Task: estimate the MACE-MPA-0 (machine-learned potential) result for YAu2Cd [Fm-3m].
Answer: mean atomic volume 22 Å³ per atom

Task: estimate the r²SCAN result for CuCrTiTe$_{4}$ [Ima2].
Answer: magnetic moment 0.4 μB per atom

Q: What does PBEsol give for Ta$_{2}$VC$_{3}$ [Immm]?
A: The density of states within about 0.2 eV of the Fermi energy is 0.422 states/eV per atom.

Q: What does r²SCAN give for ordered Sr$_{0.5}$Ca$_{0.5}$RuO$_{3}$ [I-42m]?
A: The mean atomic volume is 12 Å³ per atom.

Task: estimate the r²SCAN result for a 2D sheet of PbBi$_{2}$Se$_{4}$ (in-plane uniaxial ε = +3%, ⊥ shortest lattice translation, other dimensions kept constant).
Answer: ionization potential 6.2 eV

In experiments on Mn2Sb (Cu2Sb type, P4/nmm), the ordered moment is 2.1 μB (for Mn, Mn1 site, antiparallel to Mn2).
Q: What does PBEsol give for Mn$_{2}$Sb [P4/nmm] (AFM, alternating (110) planes)?
A: The density of states within about 0.2 eV of the Fermi energy is 0.795 states/eV per atom, the largest atomic spin magnetic moment is 3.067 μ_B and the energy difference ΔE with respect to the ferromagnetically initialised state is -127.6 meV per Mn atom.

Task: estimate the PBE result for CdScInO4 [R3m] (+3% uniaxial strain along [0001], other dimensions held).
Answer: mean NN distance 2.159 Å, shortest bond length from Cd to its first coordination sphere 2.228 Å and distance from cadmium to the furthest atom in its first coordination sphere 2.241 Å

Experiment gives ScN (Fm-3m) a volume of 11.46 Å³/atom (diffraction).
Task: estimate the SevenNet-0 (machine-learned potential) result for rock-salt ScN [Fm-3m].
Answer: mean atomic volume 11 Å³ per atom

Q: What does HSE06@PBE give for InGa$_{2}$N$_{3}$ [P3m1]?
A: The theoretical minimum vertical band gap is 1.366 eV.

In the lab, NaCl (Fm-3m) shows a static permittivity of 5.9.
Q: What does PBE+D3(BJ) give for NaCl?
A: The ε(0) is 6.

When SiHfO4 (amorphous) is measured, the band gap is 6.0 eV.
Q: What does AM05 give for SiHfO$_{4}$ [Cmmm]?
A: The theoretical E$_{g}$ is 1.8 eV.

Q: What does r²SCAN give for ordered W$_{0.5}$Mo$_{0.5}$N [Pmm2]?
A: The distance from tungsten to the furthest atom in its first coordination sphere is 2.192 Å.